DFT results

Calculations on orthorhombic SrCaSi (Pnma, orthorhombic) with r2SCAN+rVV10 yield a V/N of 29.9 Å³ per atom. In experiments on SrCaSi (Pnma), the volume is 30.63 Å³/atom (diffraction).
With r²SCAN, we obtain for HfOsSi (Ima2) a V/N of 15.6 Å³ per atom.
With r2SCAN+U+rVV10, we obtain for tetragonal Rb2MnBr5 (P4/mmm, tetragonal) a V/N of 34.4 Å³ per atom.
With r²SCAN, we obtain for rhombohedral RbLaI2Br2 (R-3m, rhombohedral) a V/N of 42.4 Å³ per atom.
With r²SCAN, we obtain for rhombohedral Lu3O4Cl (R-3m, rhombohedral) a V/N of 15.0 Å³ per atom.
Calculations on orthorhombic Li5Sn (Immm, orthorhombic) with PBEsol yield a V/N of 17.2 Å³ per atom.
Calculations on RbKLaSbO5 (P4/nmm) with r²SCAN yield a V/N of 17.7 Å³ per atom.
Calculations on monoclinic Ca2ZrCl8 (P21/c, monoclinic) with r2SCAN+rVV10 yield a V/N of 25.4 Å³ per atom.
With HSEsol, we obtain for monoclinic Be7Se4S3 (C2, monoclinic) a V/N of 15.6 Å³ per atom.
With r²SCAN, we obtain for Ca3Al2N4 (C2/c) a V/N of 13.2 Å³ per atom. Experiment gives Ca3Al2N4 (C2/c) a volume of 13.42 Å³/atom (293 K, diffraction).
Calculations on orthorhombic EuIrSnGe (Cmc21, orthorhombic) with r²SCAN yield a V/N of 21.8 Å³ per atom.
With r2SCAN+D4, we obtain for triclinic (C3H3N3)2(I2) (P-1, triclinic) a V/N of 15.0 Å³ per atom.
Calculations on La3Ag3As4 (C2/m) with r²SCAN yield a V/N of 26.2 Å³ per atom.
Calculations on orthorhombic Sr2AsF (Pmmn, orthorhombic) with r²SCAN yield a V/N of 28.6 Å³ per atom.
With r²SCAN, we obtain for cubic AcSCl (F-43m, cubic) a V/N of 29.3 Å³ per atom.
Calculations on rhombohedral Ca2Mg15Ag2 (R-3m, rhombohedral) with r²SCAN yield a V/N of 23.9 Å³ per atom.
With HSE06, we obtain for MnPd2F6 (P42/mnm) a V/N of 13.9 Å³ per atom.
With r2SCAN+U, we obtain for triclinic VIBr2 (P-1, triclinic) a V/N of 32.8 Å³ per atom.
With r2SCAN+rVV10, we obtain for rhombohedral Ba2AsCl (R-3m, rhombohedral) a V/N of 35.9 Å³ per atom.
With PBE, we obtain for orthorhombic Hf2VO5 (Cmcm, orthorhombic) a V/N of 13.6 Å³ per atom.
With r²SCAN, we obtain for HfZn3Ga2 (P4/mmm) a V/N of 15.6 Å³ per atom.
With r²SCAN, we obtain for rhombohedral Ca3In2Te4 (R-3m, rhombohedral) a V/N of 33.6 Å³ per atom.
With r2SCAN+U, we obtain for LiCrVF6 (P42nm) a V/N of 11.1 Å³ per atom.
With HSE06, we obtain for NaCuTe (P4/nmm) a V/N of 23.0 Å³ per atom. Experiment gives NaCuTe (P4/nmm) a volume of 22.73 Å³/atom (diffraction).
Calculations on PbSnMo2S6 (Pc) with r²SCAN yield a V/N of 22.2 Å³ per atom.
With r²SCAN, we obtain for cubic ZnCo4O8 (F-43m, cubic) a V/N of 9.8 Å³ per atom.
Calculations on monoclinic Rb2CuAuCl6 (C2/m, monoclinic) with HSEsol yield a V/N of 29.2 Å³ per atom.
With r²SCAN, we obtain for tetragonal CoMnS2 (I-42d, tetragonal) a V/N of 19.4 Å³ per atom.
Calculations on alpha-P4S4 (C2/c) with r2SCAN+D4 yield a V/N of 23.4 Å³ per atom. Experiment gives it a volume of 23.57 Å³/atom (diffraction).
Calculations on cubic RbSrCl3 (Pm-3m, cubic) with r2SCAN0 yield a V/N of 35.9 Å³ per atom.
With r2SCAN+D4, we obtain for monoclinic Lu2SbO3Br3 (C2/m, monoclinic) a V/N of 20.0 Å³ per atom.
Calculations on tetragonal HoTiSi (P4/nmm, tetragonal) (non-spin-polarized) with r²SCAN yield a V/N of 20.2 Å³ per atom.